[PET-OMat-S (machine-learned potential)] HfTiAu2 (P4mm), at 5 GPa (remark: without LO-TO splitting): top zone-centre optical mode = 255 cm^-1
[r2SCAN+D3(BJ)-ATM] 2H delafossite YCuO2 (remark: without LO-TO splitting): top zone-centre optical mode = 739 cm^-1
[rVV10] NbPt2S3Se3 (Cm) (remark: without LO-TO splitting): top zone-centre optical mode = 378 cm^-1
[PET-OMat-S (machine-learned potential)] CaTiNbIr2 (No. 119) (remark: without LO-TO splitting): top zone-centre optical mode = 263 cm^-1
[PET-OMAD-S (machine-learned potential)] Ta2CrIr (P4/mmm), -3.6% biaxial strain in the (001) plane, other dimensions held (remark: without LO-TO splitting): top zone-centre optical mode = 297 cm^-1
[HSE06] Cu2InSnSb2 (No. 160) (remark: without LO-TO splitting): top zone-centre optical mode = 162 cm^-1
[r2SCAN] Si3Ge2Sn (No. 44) (remark: without LO-TO splitting): top zone-centre optical mode = 456 cm^-1
[r2SCAN] Ge4SSeTe2 (No. 160), -1% biaxial strain in the (0001) plane (remark: without LO-TO splitting): top zone-centre optical mode = 246 cm^-1
[MACE-MPA-0 (machine-learned potential)] D022 WNi3, at 5 GPa (remark: without LO-TO splitting): top zone-centre optical mode = 245 cm^-1
[MACE-MPA-0 (machine-learned potential)] ScMoN3 (No. 40) (remark: without LO-TO splitting): top zone-centre optical mode = 807 cm^-1
[r2SCAN] D019 WIr3 (P63/mmc) (remark: without LO-TO splitting): top zone-centre optical mode = 197 cm^-1
[PBEsol+D4] MgSe (P42/mnm), +1.6% biaxial strain in the (100) plane (remark: without LO-TO splitting): top zone-centre optical mode = 311 cm^-1
[r2SCAN] RuPb2 (No. 140) (remark: without LO-TO splitting): top zone-centre optical mode = 171 cm^-1
[r2SCAN] post-perovskite CaSnO3, -1% uniaxial strain along [100] (remark: without LO-TO splitting): top zone-centre optical mode = 695 cm^-1
[rVV10] WMo2Se2Te4 (P3m1), -2% biaxial strain in the (0001) plane (remark: without LO-TO splitting): top zone-centre optical mode = 280 cm^-1
[r2SCAN+D3(BJ)-ATM] alpha-PbO2-type GeO2 (No. 60), +3% shear strain between [010] and [100] (remark: without LO-TO splitting): top zone-centre optical mode = 831 cm^-1 [expt.: unstrained GeO2 (rutile, P42/mnm): highest zone-centre phonon 870 cm⁻¹ (single crystal, B2g, Raman)]
[HSE06] Cd3HgSeTe3 (R3m) (remark: without LO-TO splitting): top zone-centre optical mode = 169 cm^-1
[MACE-MPA-0 (machine-learned potential)] LaPdGe2Si (No. 107), -1% biaxial strain in the (100) plane (remark: without LO-TO splitting): top zone-centre optical mode = 310 cm^-1
[HISS] B4CO4 (No. 82) (remark: without LO-TO splitting): top zone-centre optical mode = 1227 cm^-1
[PBEsol] KRhO2 (No. 164) (remark: without LO-TO splitting): top zone-centre optical mode = 495 cm^-1
[PET-OMat-S+D3(BJ) (machine-learned potential)] Mg2Al2S2Se3 (P-3m1) (remark: without LO-TO splitting): top zone-centre optical mode = 583 cm^-1
[PBEsol] WRu2Pd (No. 123) (remark: without LO-TO splitting): top zone-centre optical mode = 228 cm^-1
[r2SCAN] CdTe (No. 160) (remark: without LO-TO splitting): top zone-centre optical mode = 158 cm^-1 [expt.: CdTe (F-43m): highest zone-centre phonon 141 cm⁻¹ (Raman scattering)]
[PBEsol] KNa2Au3P2 (No. 166), +4.5% shear strain between [1-100] and [0001] (remark: without LO-TO splitting): top zone-centre optical mode = 357 cm^-1
[optPBE-vdW] B2 RhAl (Pm-3m), +2% biaxial strain in the (111) plane (remark: without LO-TO splitting): top zone-centre optical mode = 285 cm^-1
[MACE-MPA-0 (machine-learned potential)] ScInW2O8 (No. 164) (remark: without LO-TO splitting): top zone-centre optical mode = 958 cm^-1
[r2SCAN] Ta2Mo (No. 63) (remark: without LO-TO splitting): top zone-centre optical mode = 225 cm^-1
[r2SCAN] Cr4In (No. 87) (remark: without LO-TO splitting): top zone-centre optical mode = 318 cm^-1
[MACE-MPA-0 (machine-learned potential)] CeIrCoO6 (No. 149) (remark: without LO-TO splitting): top zone-centre optical mode = 641 cm^-1
[r2SCAN] In3AlAs3Sb (No. 25) (remark: without LO-TO splitting): top zone-centre optical mode = 336 cm^-1
[r2SCAN] Ga4Bi3As (R3m) (remark: without LO-TO splitting): top zone-centre optical mode = 237 cm^-1
[HSE06] Ti4PtCu (P4/mmm), on the lattice of Ti4PtAg (remark: without LO-TO splitting): top zone-centre optical mode = 302 cm^-1